Computed values

We ran PBEsol on CuPt-ordered In0.5Ga0.5P [R3m] (under biaxial strain of +3% in the (0001) plane, other dimensions fixed) and found that its mean nearest-neighbor separation is 2.442 Å, its distance from indium to the closest atom in its first coordination shell is 2.543 Å and its d_max from In to its first coordination shell is 2.571 Å. We ran PBE on LaNbO4 [P-4m2] and found that its formation enthalpy is -2.83 eV per atom. When ScPb2BiO6 [Fm-3m] is calculated with PBE, the formation enthalpy is -1.57 eV per atom. We ran r2SCAN on Mg3Cd3SeTe5 [P3m1] (+2.4% biaxial strain in the (10-10) plane) and found that its hole conductivity effective mass (directional harmonic mean) is 0.363 m₀, its strain energy per atom is 6.962 meV/atom and its mean in-plane stress σ_∥ (positive = tensile) is 1.443 GPa. We ran PET-OMat-S (machine-learned potential) on LiNbTeO6 [R3] and found that its compression modulus is 112 GPa. We ran PBE on ScNbO4 [Cmmm] (+1.5% uniaxial deformation along [100]) and found that its length of lattice vector a is 6.802 Å, its b is 6.922 Å, its unit cell dimension c is 3.120 Å, its ρ_calc is 4.564 g/cm³, its mean nearest-neighbor separation is 2.019 Å and its distance from niobium to the closest atom in its first coordination shell is 1.986 Å. We ran LDA on zinc-blende GaN [F-43m] and found that its compression modulus is 199 GPa. In experiments on GaN (wurtzite, P63mc), the bulk modulus is 207 GPa (single crystal, X-ray diffraction). We ran PBEsol on CuGaOSe [P3m1] (remark: doubtful) and found that its average electron speed at the Fermi level is 3.290 10⁵ m/s. We ran LDA+U on cubic SrZrO3 [Pm-3m] and found that its calculated direct gap E_g,dir is 3.515 eV. We ran LAK on ordered Si1.5Ge0.5C [Imm2] and found that its density of states N(E) averaged over approximately E_F ± 0.2 eV is 0.119 states/eV per atom. When TiO2 [Fd-3m] is calculated with CHGNet 0.3.0 (machine-learned potential), the volume is 12.6 Å3/atom. As measured, TiO2 (P42/mnm) has a volume of 10.38 Å³/atom (diffraction). We ran PBEsol on YTaO4 [Cmmm] (remark: doubtful) and found that its effective mass of electrons is 0.85 m₀. When NbMoC2 [Pmm2] is calculated with LDA, the density of states N(E) averaged over approximately E_F ± 0.2 eV is 0.617 states/eV per atom and the average electron speed at the Fermi level is 3.690 10⁵ m/s. When B3NPAs [P3m1] is calculated with PET-MAD-S 1.6 (machine-learned potential), the C44 is 133.8 GPa, the ν_VRH is 0.270, the Vickers hardness H_V from an empirical formula is 15.49 GPa, the longitudinal wave speed c_L in a polycrystal is 8.980 km s⁻¹, the aggregate shear-wave velocity V_S is 5.043 km s⁻¹ and the θ_D from elastic constants is 764.2 K. When SnAl2 [Immm] (at 2 GPa) is calculated with PBE, the volume is 20.1 Å3/atom. When Li2IrOsO6 [R3] is calculated with PBEsol, the calculated bandgap energy is 0.00 eV. When ZrO2 [P4_2/nmc] (-0.75% uniaxial deformation along [110]) is calculated with rigid-ion Morse (force field) (remark: doubtful), the volume is 10.9 Å3/atom. Experimentally, unstrained ZrO2 (P42/nmc) has a volume of 11.13 Å³/atom (diffraction). We ran PBEsol on CsAsF6 [R-3] (remark: doubtful) and found that its length of lattice vector a is 7.768 Å. Experimentally, CsAsF6 (R-3) has a = 7.723 Å (single crystal, single-crystal X-ray diffraction). We ran PBE on ordered In0.5Al0.5N [P3m1] (under biaxial strain of +1.5% in the (0001) plane, other dimensions fixed) (remark: doubtful) and found that its average ε_∞ is 6.524 and its mean long-wavelength refractive index is 2.554. When AgO2 [Fd-3m] is calculated with MACE-MPA-0 (machine-learned potential), the volume is 16.1 Å3/atom. When Pb2FeNbO6 [Pmm2] (at the lattice parameters of Ba2FeNbO6) is calculated with WC, the magnetization M is 0.43 μ_B/atom. When Sr2HfTiO6 [P4/mmm] (+3% biaxial strain in the (001) plane) is calculated with MACE-MPA-0 (machine-learned potential), the strain energy per atom is 24.41 meV/atom and the mean in-plane stress σ_∥ (positive = tensile) is 9.277 GPa. We ran PBEsol on KH2PO3S [Cm] and found that its length of lattice vector a is 6.490 Å, its b is 6.254 Å, its unit cell dimension c is 5.907 Å, its ρ_calc is 2.233 g/cm³, its mean nearest-neighbor separation is 1.503 Å and its interaxial angle β in the conventional cell is 109.3 degrees. Experiment gives it a = 6.549, b = 6.317, c = 5.894 Å (293 K, X-ray diffraction, on the paper's own axes). We ran PBE on SnGeSi4N8 [Pm] and found that its volume is 11.9 Å3/atom.